DFT results

Within PET-OMAD-S (machine-learned potential), AlZrCN (#123) (under biaxial strain of +0.75% in the (001) plane) is found to have a volume of 11.2 Å^3/atom. Within PET-OMAD-S (machine-learned potential), Nb₂Si₃C₅ (#160) (-2% strain applied along the [0001] axis) is found to have a volume of 11.7 Å^3/atom. Within LDA, Ti₅Al₂C₃ MAX phase (under biaxial strain of +3% in the (0001) plane) is found to have a volume of 13.2 Å^3/atom. hexaiododisilane (SiI₃) (#12) (lattice fixed to that of SiBr₃) was studied in r2SCAN+D3(BJ), where its frequency of the lowest Γ-point optical mode (negative values denote imaginary frequencies) equals 31.29 1/cm. Fe2P-type Pt₂Ge (+1.5% strain applied along the [11̄00] axis) was studied in PET-OMAD-S (machine-learned potential), where its strain energy Es equals 0.983 meV atom⁻¹ and its applied uniaxial stress (σ > 0 for tension) equals 1.323 GPa. A sheet of ordered W₀.₅Mo₀.₅S₂ (under an in-plane biaxial strain of +1.5%) was studied in PBEsol, where its electron affinity (EA) equals 4.28 eV. Within LDA, 4H-zinc sulfide (#186) (under biaxial strain of +0.8% in the (101̄0) plane) is found to have a direction-averaged hole mass mh (harmonic mean) of 0.418 m_0, a strain energy Es of 1.063 meV atom⁻¹ and an average in-plane normal stress (+ tensile, − compressive) of 1.122 GPa. In the lab, unstrained ZnS (phase not stated) shows a hole mass of 0.58 m_e (300 K, zincblende and wurtzite not distinguished). KCd4P3 (R-3m) (-1.5% biaxial strain in the (0001) plane) was studied in PBEsol+D3(BJ), where its strain energy Es equals 4.214 meV atom⁻¹ and its average in-plane normal stress (+ tensile, − compressive) equals -2.066 GPa. PdSn₄ (#68) was studied in PET-OMat-S (machine-learned potential), where its formation energy equals -0.24 eV per atom. When it is measured, the formation enthalpy is -135 kJ/mol. Within r²SCAN, ordered Mg₀.₅Zn₀.₅S (#8) (under biaxial strain of +2.4% in the (001) plane) is found to have a strain energy Es of 8.880 meV atom⁻¹ and an average in-plane normal stress (+ tensile, − compressive) of 2.838 GPa. InSc₃O₆ (#6) (at 4 GPa) was studied in r²SCAN (remark: doubtful), where its direction-averaged hole mass mh (harmonic mean) equals 1.392 m_0. TiV₂NbO₈ (#65) was studied in HSEsol (remark: doubtful: differences from other cells or methods may come from unequal k-meshes, smearings or other settings), where its maximum spin magnetic moment on a single atom equals 1.155 Bohr magnetons. VWS₃Se (#156) was studied in r2SCAN+rVV10 (remark: doubtful: it includes the strain energy of another functional's geometry), where its formation energy equals -0.94 eV per atom. rock-salt vanadium nitride (#225) (lattice fixed to that of VO) was studied in PBEsol, where its mean nearest-neighbour distance equals 2.064 Å and its average nearest-neighbor distance at the 6-coordinate N site equals 2.064 Å. IrPtNi₂Si₄ (#6) was studied in SevenNet-0 (machine-learned potential), where its K0 equals 180 GPa. Within PET-OMat-S (machine-learned potential), Sb10Te3 (R-3m) (-3% biaxial strain in the (0001) plane) is found to have a volume of 32.3 Å^3/atom. In experiments on unstrained Sb10Te3 (R-3m), the volume is 30.84 Å³/atom (293 K, diffraction). Within LDA, RbVCl₃ (#194) (under biaxial strain of +2.25% in the (0001) plane) is found to have a frequency of the lowest Γ-point optical mode (negative values denote imaginary frequencies) of 32.45 1/cm. Within rev-vdW-DF2, WReTe₄ (#11) is found to have a volumetric mass density of 9.470 g/cm3, a mean nearest-neighbour distance of 2.721 Å, a lattice parameter along the a axis of 6.285 Å, a unit cell dimension b of 3.475 Å, a c lattice constant of 14.18 Å and a β (conventional cell) of 94.46 degrees. Within GLLB-SC, ordered Mg₀.₅Zn₀.₅O (#156) (+2% equibiaxial strain in (101̄0), other strain components zero) (remark: doubtful) is found to have a direction-averaged hole mass mh (harmonic mean) of 1.065 m_0. YTi₂NbO₈ (#82) was studied in r²SCAN, where its direction-averaged hole mass mh (harmonic mean) equals 1.919 m_0. Within PET-MAD-S 1.6 (machine-learned potential), CuAlNBr (I212121) is found to have a formation energy of -0.66 eV per atom. Pt₃Cu (#47) (at 7.5 GPa) was studied in MEAM (force field), where its frequency of the lowest Γ-point optical mode (negative values denote imaginary frequencies) equals 93.35 1/cm. Within HSE06@PBE, MgZn₂S₂Se (#156) is found to have a theoretical bandgap energy of 2.60 eV. Within WC, Hf3ZrO8 (Pmm2) (remark: doubtful: it includes the strain energy of another functional's geometry) is found to have an energy per atom referenced to the I4̄2m atomic arrangement of 0.022 meV atom⁻¹. Within PBE, wurtzite indium arsenide (-2% strain applied along the [11̄00] axis) is found to have a strain energy Es of 2.383 meV atom⁻¹ and an applied uniaxial stress (σ > 0 for tension) of -1.312 GPa. WMoTe4 (P-6m2) (-2.4% biaxial strain in the (0001) plane) was studied in rev-vdW-DF2 (remark: doubtful), where its theoretical lowest direct bandgap equals 1.072 eV. Within rSCAN, ordered Hf₀.₅Ti₀.₅N (#187) (sheared by +2.25% between the [112̄0] and [11̄00] axes) is found to have a theoretical bandgap energy of 0.00 eV. ordered W₀.₇₅Mo₀.₂₅O₃ (#123) (-3% strain applied along the [100] axis) was studied in PBEsol (remark: doubtful), where its strain energy Es equals 27.27 meV atom⁻¹. TiHf₂O₆ (#21) (sheared by +2.4% between the [100] and [010] axes) was studied in HSEsol, where its theoretical bandgap energy equals 5.98 eV. ZnTe (F-43m) was studied in PBE, where its GH equals 22.21 GPa, its Young's modulus (Voigt–Reuss–Hill average) equals 56.90 GPa, its second-order elastic constant C11 equals 62.79 GPa, its second-order elastic constant C12 equals 33.53 GPa and its second-order elastic constant C44 equals 29.38 GPa. Measurements on it find a shear modulus of 23 GPa (polycrystal, 298 K), a Young's modulus of 61.1 GPa, a C11 of 71.34 GPa (cubic, single crystal, 298 K, constant E), a C12 of 40.9 GPa (cubic) and a C44 of 31.15 GPa (cubic, single crystal, 298 K). Within LDA, cristobalite-type BAsO4 (I-4) (remark: without LO-TO splitting) is found to have a highest-frequency Γ mode without LO–TO splitting of 939 1/cm. Within PBE+D3(BJ), Sn₃S₅Se (#8) (remark: doubtful) is found to have an electron band mass of 0.36 m_0.